formula  symmetry  case  functional  remark  calculated Eg [eV]  experiment
CdCu2SiSe4  No. 121  -  PBEsol+D3(BJ)  -  0.25  -
ordered Sn0.75Ge0.25Se  No. 160  -0.5% [0001] uniaxial strain  LDA  doubtful: the gap is so narrow that the bands may be crossed or inverted  0.09  -
GaPu  No. 139  +2.25% [110] uniaxial strain  LDA  doubtful: it relaxed to a cell whose proportions differ from the given one's by over 8%  0.00  -
AlTlPAs  No. 109  lattice parameters set to InAlPAs values  HSE06  -  0.00  -
AgCo  No. 11  -  HISS  doubtful: it relaxed to a cell whose proportions differ from the given one's by over 8%  0.00  -
Ti2BaO5  No. 62  biaxially strained by -0.75% in the (100) plane  HSE06  -  4.50  unstrained Ti2BaO5 (C2): band gap 3.4 eV (single crystal, optical absorption edge)
Hg3PbTe4  No. 215  -  LDA (VWN)  -  0.00  -
C7H7N5O2S  P-1  at 3 GPa  HSEsol  -  4.58  -
Al4N2AsSb  No. 25  biaxially strained by +2% in the (100) plane  sX-LDA  -  0.00  -
C9H11NO3  No. 1  at p = 2 GPa  evGW0@r2SCAN  -  5.97  -
Al2Mg3SiO8  No. 8  +1% biaxial (010) strain at constant perpendicular cell length  PBEsol  -  3.33  -
Ga3Rh3Fe3Ti2Hf  No. 44  lattice parameters set to HfTi2Fe3Co3Ga3 values  r2SCAN  -  0.00  -
Cu3Pt2Co2  No. 107  -  r2SCAN  -  0.00  -
B19 TiPt  Pmma  +2% biaxial strain in the (100) plane  r2SCAN  -  0.00  -
Mg2AgAuS4  Cmmm  -  HSE06  -  0.71  -
Ni5Os4  No. 139  -  LDA (VWN)  -  0.00  -
Sn3Cu  No. 221  lattice parameters set to CuIn3 values  r2SCAN  -  0.00  -
Ga5In2As5Sb2  No. 160  at p = 2 GPa  HSE06  -  0.31  -
B2 HfRh  -  -  PBEsol  -  0.00  HfRh (phase not stated): band gap 0 eV (a metal, no gap)
UCsF6  No. 148  -  PBEsol+U  -  4.35  -
GeBr4  No. 15  at p = 8 GPa  SCAN0  -  4.56  -
Al2Se3  No. 44  -  AM05  -  1.53  Al2Se3 (defect wurtzite, P63mc): band gap 3.1 eV (300 K)
Pb5SnSeTe5  No. 6  -  HSE06  -  0.72  -
Pt5Ni3Si4  No. 121  I-42m ordering, 75% unlike pairs  HSE06  -  0.00  -
In2ZnGeAs4  No. 121  -  SG4  -  0.00  -
YScZr6Cu4  I4mm  -  r2SCAN  -  0.00  -
Ag6AsPS8  No. 6  -  HSE06  -  1.86  -
SiP2O6F2  No. 147  biaxially strained by +1.5% in the (0001) plane  HSE06+D3  -  8.45  -
wolframite-type InVO4  P2/c  -1% biaxial strain in the (100) plane  optB88-vdW  -  1.74  -
ordered ZnSn0.5Ge0.5N2  No. 31  biaxially strained by +1.5% in the (010) plane  HSE06  -  1.89  -
BiSc4Se3  No. 13  -  r2SCAN+SOC  -  0.00  -
SrAgPb  P-62m  -  HSE06  -  0.00  -